We ran PET-OMat-S (machine-learned potential) on CaPbSe2 (space group R-3m, no. 166) and found that its atomic volume is 28.5 Å3/atom.
When VCu3 (space group Pm-3m, no. 221) is calculated with DFT (PBEsol), the E_f is 0.26 eV/atom.
We ran PBEsol+SOC on Ba2CoAl (space group R3m, no. 160) and found that its density of electronic states g(E) within roughly 0.2 eV on either side of the Fermi level is 1.150 states/eV per atom.
We ran r²SCAN+D3(BJ)-ATM on CaGa2S2Te2 (space group C2) (remark: without LO-TO splitting) and found that its ω_max(Γ) is 358 1/cm.
We ran SevenNet-0 (machine-learned potential) on CaBiO2Cl (space group P21/m, no. 11) and found that its atomic volume is 20.5 Å3/atom.
When Sc4AgZn (space group P4/mmm, no. 123) is calculated with MACE-MPA-0 (machine-learned potential), the E_f is -0.19 eV/atom.
We ran DFT (PBEsol) on MgSnP2O8 (space group C2/m, no. 12) (-1% biaxial strain in the (100) plane) and found that its total (electronic + ionic) dielectric constant is 8.1.
When Nb3Mo3AgAl (space group R3, no. 146) is calculated with hybrid DFT (HSE06), the theoretical energy band gap is 0.00 eV.
We ran HISS on NiAs-type TiSe (+2% biaxial strain in the (11-20) plane) and found that its theoretical energy band gap is 0.00 eV.
When IrIn6 (space group P4/mmm) (+3% biaxial strain in the (110) plane) is calculated with DFT (PBEsol) (remark: without LO-TO splitting), the ω_max(Γ) is 163 1/cm.
When SrSnS2 (space group P21/m, no. 11) is calculated with DFT (PBEsol), the atomic volume is 25.6 Å3/atom.
When TaTi2AlB (space group P4/mmm, no. 123) is calculated with hybrid DFT (HSE06), the elastic stiffness coefficient c33 is 404.1 GPa, the elastic stiffness coefficient c44 is 84.29 GPa, the Poisson's ratio (Voigt–Reuss–Hill average) is 0.225, the aggregate compressional wave velocity VP is 6.777 km/s, the polycrystalline transverse sound velocity is 4.038 km/s and the elastic-constant Debye temperature TD is 534.3 K.
When MgZn2P2 (space group P-3m1) is calculated with hybrid DFT (HSE06), the K0 is 78 GPa.
In experiments on unstrained LaFeO3 (Pnma), the volume is 12.11 Å³/atom (diffraction). We ran BEEF-vdW on rhombohedral LaFeO3 (space group R-3c, no. 167) (-2.4% biaxial strain in the (0001) plane) (remark: doubtful) and found that its atomic volume is 11.7 Å3/atom.
When Li2PbGeSeS3 (space group Cm, no. 8) is calculated with DFT (PBEsol), the atomic volume is 21.0 Å3/atom.
When Ga5BP6 (space group Pmm2) is calculated with DFT (r2SCAN), the crystal density is 4.044 g/cc, the ⟨dNN⟩ is 2.231 Å, the unit-cell parameter a is 3.738 Å, the unit-cell parameter b is 11.27 Å, the cell parameter along the c axis is 5.315 Å and the d_avg (P site to first-shell neighbours) is 2.281 Å.
When Ni6Zn2C (space group Fm-3m, no. 225) is calculated with PET-OMat-S (machine-learned potential), the arithmetic mean of the Voigt and Reuss shear moduli is 76.87 GPa, the Young's modulus (Voigt–Reuss–Hill average) is 201.8 GPa, the elastic stiffness coefficient c11 is 258.6 GPa, the elastic stiffness coefficient c12 is 139.8 GPa, the elastic stiffness coefficient c44 is 91.38 GPa and the Poisson's ratio (Voigt–Reuss–Hill average) is 0.312.
Experimentally, ScGa3 (Pm-3m) has a volume of 17.17 Å³/atom (diffraction). We ran BEEF-vdW on ScGa3 (space group Fm-3m) and found that its atomic volume is 19.2 Å3/atom.
We ran DFT (r2SCAN) on Ti3AsN (space group P63/mmc, no. 194) and found that its crystal density is 5.620 g/cc, its ⟨dNN⟩ is 2.201 Å, its unit-cell parameter a is 5.615 Å, its cell parameter along the c axis is 5.032 Å and its mean bond length between the As site and its 12 nearest neighbours is 2.901 Å.
When Ru2ZnAl3 (space group Cmmm) is calculated with DFT (PBEsol), the lowest optical phonon frequency at Γ (imaginary shown as negative) is 87.09 1/cm.
In the lab, InAs (P63mc) shows a highest zone-centre phonon of 217.2 cm⁻¹ (nanostructure, 78 K, Raman scattering). When wurtzite InAs (space group P63mc, no. 186) is calculated with DFT (PBEsol) (remark: without LO-TO splitting), the ω_max(Γ) is 211 1/cm.
We ran DFT (r2SCAN) on ordered Hg0.5Zn0.5Se (space group Cm, no. 8) (at 2 GPa) and found that its atomic volume is 25.0 Å3/atom.
We ran AM05 on orthorhombic CsPbBr3 and found that its theoretical lowest direct bandgap is 2.979 eV.
When TaPd6Al (space group P4/mmm, no. 123) is calculated with DFT (PBEsol), the atomic volume is 14.6 Å3/atom.
We ran hybrid DFT (HSE06) on Na2CsNbO4 (space group I-42m, no. 121) (-1% biaxial strain in the (001) plane) and found that its theoretical energy band gap is 5.44 eV.
When PtPbF6 (space group R-3, no. 148) is calculated with hybrid DFT (HSE06), the electron band mass is 0.86 m₀.
We ran HISS on MgHf2In (space group C2/m) and found that its density of electronic states g(E) within roughly 0.4 eV on either side of the Fermi level is 0.627 states/eV per atom.
We ran rVV10 on AsF3 (space group Pna21) (at 1.5 GPa) and found that its lowest optical phonon frequency at Γ (imaginary shown as negative) is 40.50 1/cm.
When MgZn2O3 (space group P3m1, no. 156) (+3% biaxial strain in the (0001) plane) is calculated with DFT (r2SCAN), the energy relative to the unstrained structure is 16.71 meV per atom and the mean in-plane stress σ∥ (positive = tensile) is 7.438 GPa.
When BaSrAg2P2 (space group P-3m1, no. 164) is calculated with DFT (PBEsol), the atomic volume is 23.7 Å3/atom.
We ran hybrid DFT (HSE06) on Al2In2PAsSb2 (space group Fmm2, no. 42) (remark: doubtful: it includes the strain energy of another functional's geometry) and found that its In4PAsSb2–Al4PAsSb2 mixing energy (I-42m endmembers as reference) is 10.47 meV per atom.
When BiAlO3 (space group Cm, no. 8) is calculated with MS2 (remark: doubtful: it includes the strain energy of another functional's geometry), the E_f is -2.27 eV/atom.